Calculated properties

[r2SCAN+D4] RbCaF3 in Pm-3m: rigidity modulus μ of the isotropic aggregate = 30.0 GPa, E (polycrystalline average) = 76.4 GPa, ν_iso = 0.272, second-order elastic constant C11 = 123 GPa, second-order elastic constant C12 = 22.1 GPa, second-order elastic constant C13 = 22.1 GPa [experimental value: shear modulus 27.28 GPa (perovskite, 298 K, Hill average of measured single-crystal constants, ultrasonic pulse), Poisson's ratio 0.27 (perovskite, 298 K, Hill average of measured single-crystal constants, ultrasonic pulse)]
[PBE0] orthorhombic Br2Ca: E_form = -2.24 eV per atom [experimental value: formation enthalpy -161.3 kcal/mol, or -2.332 eV/atom]
[r2SCAN+rVV10] Heusler AlNi2Zr: cohesive energy = 5.49 eV per atom
[PBE+U] CCoO3 in R-3c: E_form = -1.58 eV per atom [experimental value: formation enthalpy -172.7 kcal/mol (298 K)]
[BLYP] BiTeCl in P63mc (remark: it relaxed far from the starting structure): E_form = -0.63 eV per atom [experimental value: formation enthalpy -0.5709 eV/atom (298 K, from decomposition vapour pressure data)]
[HSE06 with spin-orbit coupling] hexagonal YAlO3 in P63/mmc, on the r2SCAN structure: calculated band-gap energy = 5.35 eV
[vdW-DF2] F2S3SnSr2 in Pnma: cell parameter a = 6.108 Å, cell parameter along the b axis = 19.434 Å, c = 6.095 Å [experimental value: a = 5.936, b = 18.842, c = 5.949 Å (diffraction, on the paper's own axes)]
[r2SCAN] alpha-Fe: rigidity modulus μ of the isotropic aggregate = 66.5 GPa, E (polycrystalline average) = 177 GPa, ν_iso = 0.333, second-order elastic constant C11 = 226 GPa, second-order elastic constant C12 = 153 GPa, second-order elastic constant C13 = 153 GPa [experimental value: shear modulus 80 GPa (99.9+% purity), Young's modulus 197 GPa (refined iron), Poisson's ratio 0.29 (polycrystal, 295 K), C11 237 GPa (α, single crystal), C12 135 GPa (single crystal, 293 K)]
[revTPSS] C54 TiSi2 in Fddd: E_form = -0.71 eV per atom [experimental value: formation enthalpy -170.9 kJ/mol (powder, high-temperature calorimetry)]
[AM05] Fe2BP3O12 in P63/m (remark: in its own antiferromagnetic order): net spin moment = 0.00 μB/atom
[r2SCAN+rVV10] AsK3Nb2Se11 in Cc: cell parameter a = 14.928 Å, cell parameter along the b axis = 12.868 Å, c = 9.944 Å, β angle = 100.68 degrees
[optB86b-vdW] C15 ScIr2 in Fd-3m: cell parameter a = 7.362 Å [experimental value: a = 7.346 Å (C15 Cu2Mg type)]
[DD-r2SCANH with spin-orbit coupling] ClO3PbV in Pnma, geometry optimized at the r²SCAN+rVV10 level: calculated Eg^dir = 3.79 eV [experimental value: band gap 2.25 eV (powder, diffuse reflectance)]
[r2SCAN0] InNbO4 in P2/c: calculated Eg^dir = 6.20 eV
[PBEsol] CuInTe2 in I-42d: E_form = -0.22 eV per atom [experimental value: formation enthalpy -107.1 kJ/mol]
[PBE0] YAB (Al3B4O12Y) in R32: V/N = 9.0 Å³ per atom [experimental value: volume 9.03 Å³/atom (diffraction)]
[HSE06+D3] W5B21 in P63/m (remark: perhaps far from converged in the k-mesh): rigidity modulus μ of the isotropic aggregate = 281 GPa, E (polycrystalline average) = 650 GPa, ν_iso = 0.158
[revPBE+D3] orthorhombic As2BaZn2: E_form = -0.65 eV per atom
[AM05] orthorhombic As2O5: V/N = 12.4 Å³ per atom [experimental value: volume 12.07 Å³/atom (diffraction)]
[optB88-vdW] antifluorite Mg2Pb: second-order elastic constant C33 = 63.2 GPa, second-order elastic constant C44 = 28.3 GPa, second-order elastic constant C66 = 28.3 GPa [experimental value: C44 30.9 GPa]
[PBE0] CaTiSiO5 in C2/c: calculated band-gap energy = 5.50 eV
[r2SCAN+D4] β-pyrochlore O6Os2Rb: cell parameter a = 10.096 Å [experimental value: a = 10.114 Å (β-pyrochlore)]
[revPBE+D3] cyclohexasulfur (S): cell parameter a = 10.470 Å, c = 3.970 Å [experimental value: a = 10.9, c = 4.27 Å (rhombohedral)]
[PBE] Cs2Ge3Te8Zn in P2_12_12_1: cell parameter a = 8.313 Å, cell parameter along the b axis = 14.121 Å, c = 19.014 Å [experimental value: a = 8.134, b = 13.114, c = 18.826 Å (293 K, diffraction, on the paper's own axes)]